Simulation summary

C₁₆H₂₂Br₆F₂N₂Si (P1̄, triclinic) by BEEF-vdW -> mean atomic volume 13.2 Å³ per atom
SnZnSe₂ (P3m1, trigonal) by rev-vdW-DF2 -> mean atomic volume 27.9 Å³ per atom
C2H18CdN2O12S2 (P-1), at 1 GPa by MACE-MPA-0+D3(BJ) (machine-learned potential) -> mean atomic volume 8.9 Å³ per atom [measured: C2H18CdN2O12S2 (P-1) at ambient pressure: volume = 9.09 Å³/atom (293 K, diffraction)]
C₇H₁₀N₂O₂ (P1̄, triclinic) by rVV10 (remark: doubtful: two programs disagree under rVV10) -> mean atomic volume 8.2 Å³ per atom [measured: volume = 8.66 Å³/atom (150 K, diffraction)]
FeSi (P63/mmc), started as NiAs type by PBEsol -> mean atomic volume 11.0 Å³ per atom
NiGe (C2/m, monoclinic) by optB86b-vdW -> mean atomic volume 13.6 Å³ per atom [measured: NiGe (Pnma): volume = 13.40 Å³/atom (diffraction)]
Mo₂WRu₄Co (C2/m, monoclinic), 10 GPa by PET-MAD-S 1.6 (machine-learned potential) -> mean atomic volume 13.5 Å³ per atom
Ge (Pm3̄n, cubic) by PBEsol -> mean atomic volume 18.8 Å³ per atom [measured: Ge (Fd-3m): volume = 22.63 Å³/atom (diffraction)]